{"compound": "Au3Cs3Sb2", "space_group": "R-3m, rhombohedral", "method": "hybrid DFT (HSE06)", "calculated energy gap [eV]": 1.8}
{"compound": "Ga3Co2", "space_group": "P-3m1, trigonal", "method": "DFT (r2SCAN)", "calculated energy gap [eV]": 0.0}
{"compound": "KH2SI", "space_group": "Pmma, orthorhombic", "method": "r²SCAN+rVV10", "calculated energy gap [eV]": 4.4}
{"compound": "YCuS2", "space_group": "Pnma", "method": "DD-r²SCANH with spin-orbit coupling", "calculated energy gap [eV]": 2.8}
{"compound": "L12 SnPd3", "space_group": "Pm-3m, cubic", "method": "DFT (r2SCAN)", "calculated energy gap [eV]": 0.0}
{"compound": "K2PdH4F8", "space_group": "P-1", "method": "hybrid DFT (HSE06)", "calculated energy gap [eV]": 4.2}
{"compound": "NaMgF3", "space_group": "R3c", "method": "DD-r²SCANH", "calculated energy gap [eV]": 13.5}
{"compound": "MnCl3", "space_group": "R3, rhombohedral", "method": "r²SCAN+rVV10", "calculated energy gap [eV]": 0.6}
{"compound": "NaCs2SbS4", "space_group": "C2, monoclinic", "method": "r²SCAN+rVV10", "calculated energy gap [eV]": 2.6}
{"compound": "CdY3O", "space_group": "Pm-3m, cubic", "method": "DFT (r2SCAN)", "calculated energy gap [eV]": 0.0}
{"compound": "BaTeO3", "space_group": "Pna21, orthorhombic", "method": "DFT (r2SCAN)", "calculated energy gap [eV]": 3.5, "measured": "BaTeO3 (P21/m): band gap = 3.7 eV (powder, diffuse reflectance)"}
{"compound": "TaScO4", "space_group": "I41md, tetragonal", "method": "hybrid DFT (HSE06)", "calculated energy gap [eV]": 4.8}
{"compound": "Rb3Cl2F3", "space_group": "P4/mmm, tetragonal", "method": "DFT (r2SCAN)", "calculated energy gap [eV]": 3.4}
{"compound": "Zn2Ba2Sb3", "space_group": "I4/mmm, tetragonal", "method": "r²SCAN+rVV10", "calculated energy gap [eV]": 0.0}
{"compound": "AuAgBr2", "space_group": "Pccm, orthorhombic", "method": "HSE06 with spin-orbit coupling", "calculated energy gap [eV]": 2.2}
{"compound": "MgNiAs", "space_group": "P4/nmm", "method": "DFT (r2SCAN)", "calculated energy gap [eV]": 0.0}